{"compound": "Ga2B3N3P2", "space_group": "Cm, #8", "system": "fixed Al2B3N3P2 cell", "method": "GGA-PBE", "hole effective mass (harmonic mean over directions) [m₀]": 0.372}
{"compound": "ScCd4", "space_group": "I4/m, #87", "system": "uniaxial [001] strain of -2%", "method": "MACE-MPA-0 (machine-learned potential)", "energy relative to the unstrained structure [meV/atom]": 1.020, "uniaxial normal stress (compression negative) [GPa]": -0.700}
{"compound": "InGa2AlP4", "space_group": "Cm, #8", "system": "+2% biaxial (010) strain at constant perpendicular cell length", "method": "GFN1-xTB (tight binding)", "energy relative to the unstrained structure [meV/atom]": 9.166, "⟨σ_∥⟩ (tension positive) [GPa]": 3.070}
{"compound": "Os2Si3", "space_group": "Pbcn, #60", "system": "+3% (001) biaxial strain", "method": "GGA-PBEsol", "volume per atom [Å³ per atom]": 14.5, "lab value": "unstrained Os2Si3 (Pbcn): volume = 13.74 Å³/atom (diffraction)"}
{"compound": "tetragonal Mo5Si3", "space_group": "I4/mcm, #140", "system": "+1.5% (110) biaxial strain", "method": "r²SCAN", "near-Fermi-level density of states (DOS, window half-width ≈ 0.4 eV) [states/eV per atom]": 0.603}
{"compound": "CdHgZr2S6", "space_group": "R32, #155", "system": "+1.6% biaxial (0001) strain at constant perpendicular cell length", "method": "GGA-PBEsol", "energy relative to the unstrained structure [meV/atom]": 7.620, "⟨σ_∥⟩ (tension positive) [GPa]": 3.484}
{"compound": "NbMoSe2S2", "space_group": "P3m1, #156", "system": "P3m1-ordered, unlike-pair fraction 20%", "method": "PBE+D3(BJ)", "theoretical density [g/cm3]": 5.947, "mean nearest-neighbour (NN) spacing [angstrom]": 2.485, "cell parameter a [angstrom]": 3.288, "c lattice constant [angstrom]": 24.50}
{"compound": "TiVC2", "space_group": "R-3m, #166", "system": "-1% (11-20) biaxial strain", "method": "GGA-PBE", "calculated energy gap [eV]": 0.00}
{"compound": "TiNb", "space_group": "Cmmm, #65", "method": "GGA-PBE", "near-Fermi-level density of states (DOS, window half-width ≈ 0.4 eV) [states/eV per atom]": 1.607}
{"compound": "PdPtS2", "space_group": "Pmmm, #47", "system": "Pmmm-ordered, unlike-pair fraction 67%", "method": "MACE-MPA-0 (machine-learned potential)", "volume per atom [Å³ per atom]": 19.2}
{"compound": "BiCl3", "system": "free-standing 2D crystal", "method": "GGA-PBE", "effective mass of electrons [m₀]": 0.74}
{"compound": "NaICl2", "space_group": "R-3m", "method": "DFT-LDA", "hole effective mass (harmonic mean over directions) [m₀]": 1.300}